Calculated properties

We ran PBEsol+DMFT on SrCaRu2SiGe (P4mm) and found that its calculated band gap is 0.0 eV.
We ran MN12-SX on NaMgAs (P-6m2) and found that its calculated band gap is 0.9 eV.
When KNa2BP2 (I4/mmm) is calculated with HSE, the calculated band gap is 2.5 eV.
When Hf3Mn2In (Cmmm) is calculated with PBEsol+DMFT, the calculated band gap is 0.0 eV.
We ran SCAN0 on LuBiO3 (R-3) (cell parameters taken from LaBiO3) and found that its calculated band gap is 5.1 eV.
We ran PBE0 on α-germanium telluride (at 1 GPa) and found that its calculated band gap is 1.3 eV. Measurements on GeTe (R3m) at ambient pressure find an optical gap of 0.8 eV (crystalline, approximate absorption edge, probably Burstein-shifted above the true gap).
We ran HISS on Sc2AsTe (P63/mmc) and found that its calculated band gap is 0.0 eV.
We ran r2SCAN+D4 on Sr2AgAuPSb (Cm) and found that its calculated band gap is 0.0 eV.
We ran GGA-PBEsol on beta-SrGeP2O8 (-1% uniaxial deformation along [010]) and found that its calculated band gap is 4.4 eV.
When MgBeZn2Te4 (P3m1) is calculated with HISS+SOC, the calculated band gap is 2.6 eV.
When Ra2PdO3 (Immm) is calculated with GAM, the calculated band gap is 0.0 eV.
We ran HSE on SrAg3Si2 (P6/mmm) and found that its calculated band gap is 0.0 eV.
When Na3BiSb2Te6 (C2/m) is calculated with HSE, the calculated band gap is 1.2 eV.
When Sr2AsCl (R-3m) (+3% equibiaxial strain in (0001), other strain components zero) is calculated with r²SCAN, the calculated band gap is 1.7 eV.
We ran HSE12s on In3B4P4As3 (R3m) and found that its calculated band gap is 0.0 eV.
When B2 PdCu (Pm-3m) is calculated with HISS, the calculated band gap is 0.0 eV. In experiments on it, the band gap is 0 eV (metallic, no gap).
We ran HSE12s+SOC on Mg4PdSn (I422) (cell parameters taken from Mg4PdAl) and found that its calculated band gap is 0.0 eV.
We ran HSE on rutile tin dioxide (-2.4% equibiaxial strain in (100)) and found that its calculated band gap is 3.3 eV. When unstrained SnO2 (P42/mnm) is measured, the band gap is 3.6 eV (300 K, optical).
When tI16-B2CO (at 5 GPa) is calculated with SCAN0, the calculated band gap is 5.3 eV.
When SrCaMgP2 (Cmc21) is calculated with DFT-LDA, the calculated band gap is 0.8 eV.
We ran HSE on BaPdSn (P63/mmc) and found that its calculated band gap is 0.0 eV.
When V2Mo (Fmmm) is calculated with HSE, the calculated band gap is 0.0 eV.
We ran B1WC on BaP (Immm) and found that its calculated band gap is 1.1 eV.
We ran HSE on Y2LuInO (P4/mmm) and found that its calculated band gap is 0.0 eV.